DFT results

| Crystal | Space group | Case | Method | Remark | ω$_{max}$(Γ) [cm-1] | experiment |
|---|---|---|---|---|---|---|
| tetragonal CaO$_{2}$Sr | I4$_{1}$/amd, no. 141 | uniaxial strain ε = +1.5% along [110] | DFT (r2SCAN) | without LO-TO splitting | 361 | - |
| orthorhombic B$_{3}$CMo$_{6}$ | Amm2, no. 38 | under biaxial strain of -1.5% in the (001) plane | hybrid DFT (HSE06) | without LO-TO splitting | 601 | - |
| L12 Au$_{3}$Cu | - | uniaxial strain ε = -1.5% along [111] | EAM (force field) | without LO-TO splitting | 179 | - |
| trigonal Ge$_{2}$LaMgZn$_{2}$ | P-3m1, no. 164 | - | SevenNet-l3i5 (machine-learned potential) | without LO-TO splitting | 201 | - |
| PbFCl-type zirconium oxysulfide | - | - | DFT (PBEsol) | without LO-TO splitting | 568 | - |
| monoclinic Cd$_{3}$GaIn$_{2}$P$_{3}$Se$_{3}$ | Cm, no. 8 | under biaxial strain of +1.6% in the (010) plane | PET-OMat-S (machine-learned potential) | without LO-TO splitting | 317 | - |
| hexagonal boron phosphide | P6$_{3}$/mmc, no. 194 | pressurized to 2 GPa | PET-OMat-S (machine-learned potential) | without LO-TO splitting | 338 | BP (zinc blende, F-43m) at ambient pressure: highest zone-centre phonon 794 cm⁻¹ (300 K, Raman scattering) |
| Sm2Ag2ZnHgGa4 | C222 | - | PET-OMat-S (machine-learned potential) | without LO-TO splitting | 245 | - |
| YZn3Al2 | P6/mmm | - | hybrid DFT (HSE06) | without LO-TO splitting | 336 | - |
| tetragonal NbPt$_{4}$ | I4/m, no. 87 | - | DFT (PBEsol) | without LO-TO splitting | 180 | - |
| tetragonal AuCa$_{2}$Sb | P4/mmm, no. 123 | - | DFT (PBEsol) | without LO-TO splitting | 211 | - |
| γ′-trinickel aluminide | - | under biaxial strain of +2.4% in the (110) plane | HISS | without LO-TO splitting | 335 | - |
| trigonal Ag$_{2}$Cd$_{2}$P$_{4}$Sr$_{3}$ | P-3m1, no. 164 | - | hybrid DFT (HSE06) | without LO-TO splitting | 261 | - |
| rhombohedral LiNbSe$_{3}$ | R3c, no. 161 | - | DFT (PBEsol) | without LO-TO splitting | 322 | - |
| Sr2Ru4Si3Ge | Amm2 | at 5 GPa | DFT (PBEsol) | without LO-TO splitting | 418 | - |
| HgTlBiSnBr4 | Cm | - | DFT (PBEsol) | doubtful: it relaxed to a cell whose proportions differ from the given one's by over 8%; without LO-TO splitting | 140 | - |
| V2Zn5Fe | C222 | on the lattice of V2AlZn5 | DFT (PBEsol) | doubtful; without LO-TO splitting | 251 | - |
| monoclinic Ag$_{2}$Ga$_{2}$STe$_{3}$ | C2, no. 5 | - | DFT (r2SCAN) | without LO-TO splitting | 313 | - |
| tetragonal CrMoNi$_{8}$ | P4/m, no. 83 | - | hybrid DFT (HSE06) | without LO-TO splitting | 281 | - |
| rock-salt PbSe | Fm-3m | +1% biaxial strain in the (110) plane | rVV10 | without LO-TO splitting | 43 | unstrained PbSe (Fm-3m): zone-centre TO phonon 44 cm⁻¹ (300 K) |
| hexagonal HfMoS$_{2}$Te$_{2}$ | P-6m2, no. 187 | - | r2SCAN+rVV10 | without LO-TO splitting | 377 | - |
| cubic CuGaIrPd | F-43m, no. 216 | under biaxial strain of +2% in the (001) plane | SOGGA | without LO-TO splitting | 219 | - |
| orthorhombic LaSe$_{4}$Ta | Cmc2$_{1}$, no. 36 | - | MACE-MPA-0 (machine-learned potential) | without LO-TO splitting | 232 | - |
| D022 vanadium trialuminide | I4/mmm, no. 139 | uniaxial strain ε = +0.8% along [100] | hybrid DFT (HSE06) | without LO-TO splitting | 396 | - |
| rhombohedral MnTi$_{2}$V$_{3}$ | R-3m, no. 166 | - | DFT (r2SCAN) | without LO-TO splitting | 374 | - |
| rhombohedral Cd$_{2}$InO$_{8}$Sc$_{3}$ | R-3m, no. 166 | under biaxial strain of -3.6% in the (0001) plane | r2SCAN+D3(BJ) | without LO-TO splitting | 671 | - |
| tetragonal AlPd$_{2}$Ta | P4/mmm, no. 123 | under biaxial strain of +1% in the (001) plane | DFT (PBEsol) | without LO-TO splitting | 296 | - |
| tetragonal BiGd$_{2}$O$_{2}$ | I4/mmm, no. 139 | uniaxial strain ε = -0.5% along [001] | DFT (r2SCAN) | without LO-TO splitting | 508 | - |
| trigonal Mo$_{2}$S$_{8}$Zr | P-3m1, no. 164 | - | rVV10 | without LO-TO splitting | 512 | - |
| CrCu2Pd | P4/mmm | on the lattice of CrPt2Pd | DFT (r2SCAN) | without LO-TO splitting | 196 | - |
| tetragonal BiHfTi$_{2}$ | P4/mmm, no. 123 | - | HSE12s | without LO-TO splitting | 230 | - |
| high-temperature Ge$_{3}$Ru$_{2}$ | - | under biaxial strain of +3% in the (001) plane | DFT (r2SCAN) | without LO-TO splitting | 306 | - |